First-principles data

r2SCAN predicts that TaFeGe in Pnma has a ΔHf of -0.3 eV atom⁻¹. r2SCAN gives Sc3Co8Sn in P3m1 a ΔHf of -0.2 eV atom⁻¹. r2SCAN gives SnVO4 in Cmmm a ΔHf of -2.2 eV atom⁻¹. r2SCAN predicts that monoclinic Cd1 Mg2 Te3 in #9 has a ΔHf of -0.9 eV atom⁻¹. r2SCAN predicts that tetragonal Ge1 Si2 Ti5 in #140 has a ΔHf of -0.8 eV atom⁻¹. r2SCAN predicts that Sr2ZnMoO6 in I4/m has a ΔHf of -2.6 eV atom⁻¹. r2SCAN+U gives tetragonal Ca8 Co1 O28 Si8 Zn3 in #81 a ΔHf of -3.1 eV atom⁻¹. r2SCAN gives monoclinic C1 Cs1 F1 O2 in #11 a ΔHf of -2.0 eV atom⁻¹. r2SCAN predicts that orthorhombic Hg1 In2 Te2 in #72 has a ΔHf of -0.1 eV atom⁻¹. r2SCAN predicts that orthorhombic Ce2 Ru2 Tl1 in #65 has a ΔHf of -0.4 eV atom⁻¹. r2SCAN gives orthorhombic Cu2 Pd1 Ti2 in #71 (spin polarization neglected) a ΔHf of -0.2 eV atom⁻¹. r2SCAN predicts that monoclinic Bi1 Ir1 O4 in #14 has a ΔHf of -1.0 eV atom⁻¹. r2SCAN predicts that monoclinic Co1 Rh2 in #8 has a ΔHf of 0.0 eV atom⁻¹. r2SCAN predicts that cubic spinel zinc germanate has a ΔHf of -1.7 eV atom⁻¹. r2SCAN predicts that tetragonal Al1 Cu2 Ga1 Te4 in #82 has a ΔHf of -0.4 eV atom⁻¹. r2SCAN+rVV10 predicts that ZnInSbTe in R3m has a ΔHf of -0.3 eV atom⁻¹. r2SCAN gives Ca3Co2O7 in Cmc21 a ΔHf of -2.2 eV atom⁻¹. r2SCAN+U gives Ti2TaO6 in C2/m a ΔHf of -3.2 eV atom⁻¹. In the lab, Tm2O3 (Ia-3) shows a formation enthalpy of -1889 kJ/mol, or -3.915 eV/atom (powder, 298 K, combustion calorimetry). r2SCAN predicts that C-type thulium oxide has a ΔHf of -4.0 eV atom⁻¹. r2SCAN gives hexagonal niobium phosphide in #187 a ΔHf of -1.1 eV atom⁻¹. r2SCAN gives tetragonal Ca1 Co2 Ge2 in #139 a ΔHf of -0.4 eV atom⁻¹. r2SCAN predicts that hexagonal Ge1 Mg1 Mn1 in #189 has a ΔHf of -0.2 eV atom⁻¹. r2SCAN predicts that cubic CaZrF6 in Fm-3m has a ΔHf of -4.1 eV atom⁻¹. r2SCAN gives monoclinic Sn1 Te4 Zr1 in #10 a ΔHf of -0.6 eV atom⁻¹.